First-principles data

Compound  Space group  System  Theory  Average volume per atom [Å3/atom]  experiment
GaAl₂P₂As  P3m1  +3% (0001) biaxial strain  LDA  21.6  -
Mg₂Si  Fm-3m  -  PET-OMat-S (machine-learned potential)  21.5  volume 21.22 Å³/atom (diffraction)
zinc-blende AlP  F-43m  -1% uniaxial deformation along [111]  LAK  20.6  -
Ta  Im-3m  +2% biaxial strain in the (001) plane  optB88-vdW  18.4  unstrained Ta (Im-3m): volume 18.01 Å³/atom (diffraction)
Al₂NP  R-3m  -  r2SCAN  11.8  -
BeWO₄  F-43m  -  r2SCAN  20.0  -
hexagonal close-packed Os  -  -1.6% (0001) biaxial strain  SevenNet-0 (machine-learned potential)  14.3  unstrained Os (P63/mmc): volume 13.99 Å³/atom (diffraction)
TiWAlC  P-6m2  -  revPBE  13.7  -
rock-salt AgCl  Fm-3m  -  GFN1-xTB (tight binding)  21.7  volume 21.33 Å³/atom (diffraction)
purple plague (AuAl2)  Fm-3m  at 5 GPa  PBEsol  17.3  AuAl2 (Fm-3m) at ambient pressure: volume 18.00 Å³/atom (diffraction)
rutile MgF2  P42/mnm  +1% uniaxial strain along [001]  PBE+D3(BJ)  11.1  unstrained MgF2 (P42/mnm): volume 10.88 Å³/atom (diffraction)
rock-salt BaS  -  +0.75% (111) biaxial strain  r2SCAN  33.4  unstrained BaS (Fm-3m): volume 32.58 Å³/atom (diffraction)
W3Ni  Pm-3m  -  LDA  14.0  -
rock-salt RbI  -  -  LDA  45.1  volume 49.21 Å³/atom (diffraction)
D022 NbGa₃  -  +1.5% (001) biaxial strain  PET-OMat-S (machine-learned potential)  16.5  unstrained NbGa3 (I4/mmm): volume 15.69 Å³/atom (diffraction)
NiSi₃P₄  I-42m  -  r2SCAN  17.3  volume 17.22 Å³/atom (diffraction)
half-Heusler TiCoSb  F-43m  +2.4% (001) biaxial strain  PBEsol  17.0  -
ScInAlN₃  P3m1  +3% uniaxial deformation along [0001]  PET-OMat-S (machine-learned potential)  11.2  -
L12 ZrIr₃  Pm-3m  +1.5% (001) biaxial strain  PET-OMAD-S (machine-learned potential)  15.4  unstrained ZrIr3 (Pm-3m): volume 15.33 Å³/atom (diffraction)
zinc-blende ZnS  -  under 7.5 GPa pressure  PET-OMAD-S (machine-learned potential)  17.7  ZnS (F-43m) at ambient pressure: volume 20.51 Å³/atom (diffraction)
zinc-blende CdTe  F-43m  +3% (001) biaxial strain  SCAN  35.0  unstrained CdTe (F-43m): volume 34.01 Å³/atom (diffraction)
α-CaF₂  -  +3% (001) biaxial strain  PET-OMat-S (machine-learned potential)  14.6  unstrained CaF2 (Fm-3m): volume 13.58 Å³/atom (diffraction)
HfNbAl₆  Cmmm  -  PET-OMAD-S (machine-learned potential)  16.3  -
C15 YIr₂  -  -  PBEsol  17.5  volume 17.75 Å³/atom (diffraction)
ordered AlP₀.₅As₀.₅  P3m1  +1.2% (11-20) biaxial strain  GFN1-xTB (tight binding)  21.8  -
B2 IrAl  Pm-3m  under 2 GPa pressure  r2SCAN  13.3  -
rock-salt NaCl  -  -  SCAN  21.5  volume 22.42 Å³/atom (295 K, diffraction)
GaAlN2  R-3m  -  PBEsol  8.9  -
wurtzite BN  -  -  rev-vdW-DF2  5.9  BN (F-43m): volume 5.91 Å³/atom (diffraction)
hcp Mg  P6₃/mmc  -  LDA  21.5  volume 23.24 Å³/atom (diffraction)
wurtzite SiC  -  under 3 GPa pressure  GFN1-xTB (tight binding)  11.2  SiC (P63mc) at ambient pressure: volume 10.34 Å³/atom (diffraction)
HfTi₂N₃  I4/mmm  -  PET-OMat-S (machine-learned potential)  10.4  -